When Sc3GeSe2 (Immm) is calculated with HSE12, the computed Eg is 0.0 eV. When RuCa2N2 (I4/mmm) is calculated with PBEsol+DMFT, the computed Eg is 0.0 eV. We ran N12-SX on AlInHg2I4 (P1) (+0.75% (001) biaxial strain) and found that its computed direct band gap is 2.361 eV. We ran r²SCAN on BiAgO3 (C2/m) (remark: without LO-TO splitting) and found that its highest Γ-point phonon frequency is 531 cm-1. When SnAg7 (Fm-3m) is calculated with WC, the density of electronic states g(E) within roughly 0.2 eV on either side of the Fermi level is 0.257 states/eV per atom. We ran HSE on NiSc2Mg2 (I4/mmm) (+2% (001) biaxial strain) (remark: without LO-TO splitting) and found that its highest Γ-point phonon frequency is 281 cm-1. When Be4ZnSe5 (R3m) is calculated with GGA-PBEsol (remark: doubtful), the κL,c(300 K) is 15.30 W/m-K. We ran GGA-PBEsol on SnInCu2Sb2 (R3m) (lattice fixed to that of Au2InSnSb2) and found that its min. optical phonon freq. at Γ (imag. as negative) is 44.15 cm-1. When BaMg (Imma) is calculated with N12, the average volume per atom is 40 A^3/atom. When RhCoCs2S4 (Imm2) is calculated with AM05 (remark: doubtful: it includes the strain energy of another functional's geometry), the ΔEf is -0.7 eV atom⁻¹. We ran rev-vdW-DF2 on WScN3 (Pmc21) and found that its computed Eg is 1.3 eV. When Al5CuRh4 (P4/mmm) is calculated with DFT-LDA, the density of electronic states g(E) within roughly 0.2 eV on either side of the Fermi level is 0.245 states/eV per atom. We ran DD-RSH-CAM on Cd2MgSeTe2 (Imm2) and found that its computed Eg is 2.2 eV. We ran r²SCAN on Nb4Ti (R-3m) (remark: without LO-TO splitting) and found that its highest Γ-point phonon frequency is 209 cm-1. When YLaMg4 (F-43m) (-4.5% (110) biaxial strain) is calculated with MS-PBEl, the average volume per atom is 26 A^3/atom. We ran PET-OMat-S (machine-learned potential) on YRu2GeSi (I4mm) (+3% biaxial strain in the (001) plane) and found that its min. optical phonon freq. at Γ (imag. as negative) is 112.1 cm-1. We ran GGA-PBEsol on RuTi3 (Immm) (+1% (001) biaxial strain) and found that its average volume per atom is 15 A^3/atom. We ran HSE on GaPd8 (I4/mmm) and found that its average volume per atom is 15 A^3/atom. We ran GGA-PBEsol on Fe5Ge (Cmmm) (remark: doubtful: it relaxed to a cell whose proportions differ from the given one's by over 8%) and found that its ΔEf is -0.1 eV atom⁻¹. When PtW (P-1) is calculated with r²SCAN-L, the density of electronic states g(E) within roughly 0.4 eV on either side of the Fermi level is 0.573 states/eV per atom. When GaInSSe2 (Cc) is calculated with HSE, the computed Eg is 2.1 eV. When Zn2SrN2 (P-3m1) is calculated with GGA-PBEsol, the elastic tensor component C33 is 232.7 GPa, the elastic tensor component C44 is 85.76 GPa, the Poisson's ratio (Hill) is 0.224, the aggregate compressional wave velocity VP is 6.135 km/s, the isotropic aggregate VS is 3.659 km/s and the θD^el is 509.6 K. We ran r²SCAN on Ga4BSb5 (I-4) (remark: doubtful) and found that its electron band mass is 0.04 m_0. Experiment gives NbNaO3 (Pbcm) a volume of 11.89 Å³/atom (diffraction). We ran SevenNet-l3i5 (machine-learned potential) on NbNaO3 (R3m) and found that its average volume per atom is 13 A^3/atom. We ran HSE on Sr2RaSe3 (P-3m1) and found that its a-axis length is 4.559 Å, its unit-cell edge length c is 11.22 Å, its ρ is 5.248 g/cm3, its average nearest-neighbor distance is 3.200 Å and its mean bond length at the Sr site for 6-fold coordination is 3.171 Å. When Au2Ti (I4/mmm) (+2.4% (100) biaxial strain) is calculated with GGA-PBEsol, the min. optical phonon freq. at Γ (imag. as negative) is 114.0 cm-1. Experimentally, unstrained MgO (rock-salt, Fm-3m) has a band gap of 7.8 eV (approximate). When MgO (Fm-3m) (+1.5% [111] uniaxial strain) is calculated with DD-RSH-CAM, the computed direct band gap is 8.307 eV. We ran r²SCAN on HfPdNi2Ge2 (P4mm) (+2% biaxial strain in the (001) plane) and found that its avg. in-plane stress (+ = tension) is 2.317 GPa. We ran GGA-PBEsol on stannite-type CdCu2GeTe4 and found that its average volume per atom is 28 A^3/atom. When Ba2CoI6 (C2/m) is calculated with r²SCAN+rVV10, the magnetization M is 0.3 Bohr magnetons per atom. When TiBaP2S8 (P-3) (+1.5% (0001) biaxial strain) is calculated with GGA-PBEsol, the energy relative to the unstrained structure is 2.512 meV/atom and the avg. in-plane stress (+ = tension) is 1.232 GPa. When ScInO2 (C2/m) is calculated with HISS, the average volume per atom is 15 A^3/atom.